Calculated properties

Calculations on TaMoS2Se2 (P3m1) with r²SCAN+rVV10 (remark: doubtful: it includes the strain energy of another functional's geometry) yield a formation energy of -0.97 eV/atom.

Calculations on BaPb2Sn3O9 (P4/mmm) (+1.5% uniaxial strain along [110]) with PBEsol yield a mean transverse strain of -0.387 %.

With PBE0@PBE, we obtain for InGa5N6 (Cm) (+3% uniaxial strain along [100], other dimensions held) a calculated band gap of 2.80 eV.

Calculations on rubidium palladium silver fluoride (Rb2PdAgF6) (I4/mmm, #139) (ε_[001] = -1%, uniaxial) with PW91 yield a volume of 17.1 Å³/atom.

With MACE-MPA-0 (machine-learned potential), we obtain for ZrPtNi2Si4 (Pm) (remark: doubtful: it relaxed to a cell whose proportions differ from the given one's by over 8%) a volume of 14.4 Å³/atom.

Calculations on yttrium scandium indium nitride (YScInN3) (P-3m1, #164) (under biaxial strain of +2% in the (0001) plane) with PBE yield a volume of 13.5 Å³/atom.

Calculations on orthorhombic perovskite calcium manganate with mBJ (remark: not the ground state) yield a calculated band gap of 1.70 eV. Experiment gives CaMnO3 (Pnma) an optical gap of 1.55 eV (at room temperature, from the onset of optical conductivity).

With PBEsol, we obtain for SnTe (Fm-3m) (on the lattice of GeTe) a mean distance to the nearest neighbour of 2.953 Å and a mean distance from the Sn site to its 6 nearest neighbours of 2.953 Å.